First-principles data

- Ca4FeO5 [C2/m, No. 12]: r2SCAN+U elastic stiffness constant C44 68.2 GPa, elastic stiffness constant C55 81.2 GPa, elastic stiffness constant C66 75.7 GPa, elastic stiffness constant C15 -9.6 GPa, elastic stiffness constant C25 -4.6 GPa, elastic stiffness constant C35 -8.8 GPa
- LaRuSi [P4/nmm]: r2SCAN lightness in the CIE L*a*b* color space 74, CIELAB a* (+ red, − green) -3, CIELAB b* (+ yellow, − blue) 6, colour coordinate C* (CIELAB) 6
- TiNiGe2 [P4/nmm, No. 129]: r2SCAN wavelength of the dip in reflectivity 640 nm, reflectance at the dip 53 %
- TiTaNi [Fddd]: r2SCAN N(EF) with SOC 0.88 per eV per atom, cohesion energy calculated with SO coupling 5.83 eV atom⁻¹
- Na3IO4 [Pmn21, No. 31]: r2SCAN shifted to the HSE06 gap long-wavelength index of refraction 1.84, electronic part of the relative permittivity (εel) 3.40, refractive index n (λ = 589 nm) 1.90, birefringence Δn at long wavelengths 0.161, birefringence at 589 nm 0.165, Abbe number 17
- Ba2MgAl2As4 [C2/m, No. 12]: r2SCAN+rVV10 shifted to the HSE06 gap refractive index at 589 nm for light polarized along b 3.43, real part of the refractive index at 589 nm with the electric field 3° off the a axis 3.73, RI at 589 nm (close to the ab-plane normal) 4.12
- NbV2Sn [P4/mmm]: r2SCAN average Bader charge of Nb 0.06 e, average Bader charge of V 0.37 e, average Bader charge of Sn -0.80 e
- CaNiSn3 [I4mm, No. 107]: r2SCAN formation energy per atom -0.36 eV atom⁻¹
- cobalt monogermanide [Pnma, No. 62]: HSE06 calculated E_gap 1.15 eV; vs expt.: CoGe (P213): band gap = 0 eV (metallic, no gap)
- Ta2BSe2 [R-3m, No. 166]: r2SCAN+rVV10 modulus of rigidity (G) 43.2 GPa, modulus of elasticity 107 GPa, Poisson's ratio σ 0.24, crystal density 9.90 g/cm³, incompressibility K 50.4 GPa, elastic anisotropy (universal index) 5.4
- CsTiSnBr6 [C2, No. 5]: r2SCAN+U+rVV10 hole effective mass perpendicular to the bc plane 3.4 m₀, hole effective mass along the b axis 4.6 m₀, m*h,∥c 43 m₀
- C20H32O2Si4 [P-1, No. 2]: r2SCAN+rVV10 calculated E_gap 4.16 eV